DFT results

Task: estimate the r²SCAN result for BAlP₂ (P4̄m2, No. 115).
Answer: bulk modulus 117 GPa

Q: What does MACE-MPA-0 (machine-learned potential) give for Ta₃Nb₄P₇ (C2/m, No. 12)?
A: The bulk modulus is 177 GPa.

Task: estimate the PET-OMat-S (machine-learned potential) result for MnFeCo₃Pd₃ (P4mm, No. 99).
Answer: bulk modulus 142 GPa

Task: estimate the PET-OMat-S (machine-learned potential) result for NiFe₂ (Fm3̄m, No. 225).
Answer: bulk modulus 121 GPa
When NiFe2 (alloy, Fm-3m) is measured, the bulk modulus is 101.6 GPa (298 K, adiabatic).

Task: estimate the PET-OMat-S (machine-learned potential) result for RuCo3Si8 (Cmmm).
Answer: bulk modulus 167 GPa

Q: What does PBEsol give for rutile SnO2 (P42/mnm) (at 5 GPa)?
A: The bulk modulus is 216 GPa.
As measured, SnO2 (P42/mnm) at ambient pressure has a bulk modulus of 203 GPa (polycrystal, ultrasonic).

Q: What does PET-OMat-S (machine-learned potential) give for YSc₂AlN₄ (I4/mmm, No. 139)?
A: The bulk modulus is 185 GPa.

Q: What does GFN1-xTB (tight binding) give for GaAl4P5 (Imm2)?
A: The bulk modulus is 67 GPa.